Formula & Symmetry & Case & Theory & Result & observed \\
\hline
Ti2ZnN & P63/mmc & - & GGA-PBEsol & modulus of rigidity 99 GPa; Young's modulus (Y) 244 GPa & - \\
Sc3CoC4 & Immm & (112) surface & r²SCAN & γ_surf 1.66 J/m² & - \\
Rh5CaP3 & Cmcm & - & r²SCAN & bulk modulus 180 GPa & - \\
Ca2O2Cl2 & C2/m & - & HSE & calculated direct gap E_g^dir 5.28 eV & - \\
MgCaAsF & P4/nmm & - & r²SCAN & ρ_calc 3.49 g/cm³; formation energy ΔE_cp relative to the most competing phases 84 meV per atom; atomization energy per atom 4.10 eV per atom & - \\
Ti4Os5Al & P4/mmm & - & r²SCAN & net magnetization 0.00 Bohr magnetons per atom & - \\
Cu3AsSe4 & Pmn21 & (210) surface & r²SCAN & work function φ 5.35 eV & - \\
ZnKAs & P6_3/mmc & - & r²SCAN & net magnetization 0.00 Bohr magnetons per atom & - \\
C15 Co2Hf & - & (211) surface plane & r²SCAN & work function φ 4.14 eV & - \\
Co6Sn2B & Fm-3m & - & r²SCAN & net magnetization 0.00 Bohr magnetons per atom & - \\
cristobalite-type boron arsenate & I-4 & - & AFQMC on the volume (with the RPA's size correction) & bulk modulus K calculated with AFQMC 53.2 GPa; AFQMC atomic volume 11.39 Å^3/atom; volume correction ΔV/V from AFQMC -0.3 % & bulk modulus = 49 GPa (powder, high-pressure X-ray diffraction), volume = 11.26 Å³/atom (diffraction) \\
silicon dibromide dichloride & P2_1/c & - & rev-vdW-DF2 & formation energy -1.06 eV per atom & - \\
VSi2O6 & C2/c & - & spin-polarised G₀W₀@HSE06 & HSE06+G0W0 offset of the lowest empty d level above the conduction band minimum 0.00 eV & - \\
Mn5Te4O12Cl2 & P2_1/c & - & r²SCAN+U+rVV10 & average volume per atom 15.5 Å^3/atom & volume = 15.94 Å³/atom (293 K, diffraction) \\
orthorhombic iron tetraboride & - & - & r²SCAN & formation energy -0.09 eV per atom & - \\
ThSi & Pnma & (210) surface & r²SCAN & γ_surf 1.20 J/m² & - \\